Calculated properties

r2SCAN+U gives Rb3SrCo4O8 (P-4) a largest atomic moment of 2.73 μB, a magnetisation of 0.05 T and a lead of parallel spins over the best other order of -184.5 meV per magnetic atom.

r²SCAN gives C2 K2 Ni1 O6 (C2/m) a largest atomic moment of 1.72 μB and a magnetisation of 0.18 T.

r²SCAN predicts that glaserite-type K3YbV2O8 has a largest atomic moment of 0.94 μB.

r2SCAN+rVV10 gives B2 Cr1 Fe1 O6 (R-3) a largest atomic moment of 3.96 μB, a magnetisation of 0.27 T and a lead of parallel spins over the best other order of -96 meV per magnetic atom.

r2SCAN+U gives Cs1 F6 Fe1 Li2 (Immm) a largest atomic moment of 4.11 μB, a magnetisation of 0.00 T and a lead of parallel spins over the best other order of -2 meV per magnetic atom.

r²SCAN gives Eu1 Pt1 Sb1 (F-43m) a largest atomic moment of 6.57 μB, a magnetisation of 0.00 T, a size of the spin polarisation at Fermi level of 0.0 % and a lead of parallel spins over the best other order of -20 meV per magnetic atom.

r²SCAN predicts that Mn3Se4 (P-1) (remark: the magnetic order is undecided) has a largest atomic moment of 4.22 μB, a magnetisation of 0.00 T, a size of the spin polarisation at Fermi level of 0.0 % and a lead of parallel spins over the best other order of -29.6 meV per magnetic atom.

r²SCAN gives Co3 Cr1 H3 O8 (Pm) a largest atomic moment of 1.88 μB, a magnetisation of 0.00 T and a lead of parallel spins over the best other order of -6 meV per magnetic atom.

r²SCAN gives CrFeNi2 (I4/mmm) a largest atomic moment of 3.01 μB, a magnetisation of 0.00 T, a size of the spin polarisation at Fermi level of 0.0 % and a lead of parallel spins over the best other order of -226.1 meV per magnetic atom.

r²SCAN gives Ca2 Fe3 Na1 O9 (P-3c1) (remark: the magnetic order is undecided) a largest atomic moment of 2.97 μB, a magnetisation of 0.83 T and a size of the spin polarisation at Fermi level of 62 %.

r2SCAN+U predicts that Cu1 Ni1 O2 (C2/m) has a largest atomic moment of 1.64 μB and a magnetisation of 0.00 T.

r²SCAN predicts that Ag1 F3 Na1 (Cc) has a largest atomic moment of 0.51 μB and a magnetisation of 0.00 T.

r2SCAN+rVV10 gives Ba1 I6 Tc1 (R-3m) a largest atomic moment of 2.28 μB, a magnetisation of 0.00 T and a lead of parallel spins over the best other order of -17 meV per magnetic atom.

r²SCAN predicts that O6 Ru1 Sr3 (P21/c) (remark: the magnetic order is undecided) has a largest atomic moment of 1.09 μB, a magnetisation of 0.16 T, a size of the spin polarisation at Fermi level of 100 % and a lead of parallel spins over the best other order of 0.0 meV per magnetic atom.

PBE predicts that Co1 Fe1 Sn1 (P63/mmc) has a largest atomic moment of 2.66 μB, a magnetisation of 0.90 T, a size of the spin polarisation at Fermi level of 63 % and a lead of parallel spins over the best other order of 20 meV per magnetic atom. In experiments on it, the saturation moment per atom is 0.98 μB (polycrystal, 5 K, SQUID magnetometry).

r²SCAN predicts that Na3 Ni1 O5 Sb1 (C2/m) (remark: the magnetic order is undecided) has a largest atomic moment of 1.64 μB, a magnetisation of 0.00 T and a lead of parallel spins over the best other order of 0.0 meV per magnetic atom.

r2SCAN+U predicts that H1 Mn2 O4 (Cc) has a largest atomic moment of 3.16 μB, a magnetisation of 1.34 T, a size of the spin polarisation at Fermi level of 100 % and a lead of parallel spins over the best other order of 52 meV per magnetic atom.

r2SCAN+rVV10 predicts that Cl4 Tc1 (I4/mmm) has a largest atomic moment of 2.01 μB, a magnetisation of 0.30 T, a size of the spin polarisation at Fermi level of 96 % and a lead of parallel spins over the best other order of 12.9 meV per magnetic atom.

r²SCAN predicts that P1 S1 U1 (I4mm) (remark: the magnetic order is undecided) has a largest atomic moment of 2.41 μB, a magnetisation of 0.50 T, a size of the spin polarisation at Fermi level of 73 % and a lead of parallel spins over the best other order of 2 meV per magnetic atom. As measured, P1 S1 U1 (P4/nmm) has a saturation moment per atom of 0.3433 μB (single crystal, 20 K, vibrating-sample magnetometry). As measured, P1 S1 U1 (ZrSiS type, P4/nmm) has an ordered moment of 1.6 μB (for U).

HSE06 predicts that Ra2PdTeO6 (Fm-3m) has a largest atomic moment of 1.34 μB, a magnetisation of 0.00 T and a lead of parallel spins over the best other order of -104 meV per magnetic atom.

r2SCAN+U gives Cr1 F4 (I41md) a largest atomic moment of 1.56 μB, a magnetisation of 0.00 T and a lead of parallel spins over the best other order of -12 meV per magnetic atom.

r²SCAN gives Sc2NiAs (Fm-3m) a largest atomic moment of 0.09 μB, a magnetisation of 0.05 T, a size of the spin polarisation at Fermi level of 40 % and a lead of parallel spins over the best other order of 0.0 meV per magnetic atom.

r2SCAN+U predicts that β-CrPO4 has a largest atomic moment of 2.41 μB, a magnetisation of 0.00 T and a lead of parallel spins over the best other order of -7 meV per magnetic atom. Measurements on CrPO4 (Cmcm) find an ordered moment of 2.5 μB (β, CrVO4 type, for Cr, neutron diffraction).

r²SCAN gives Cs2 Cu2 O4 Pd1 (P21/m) a largest atomic moment of 0.58 μB, a magnetisation of 0.00 T and a lead of parallel spins over the best other order of -2 meV per magnetic atom.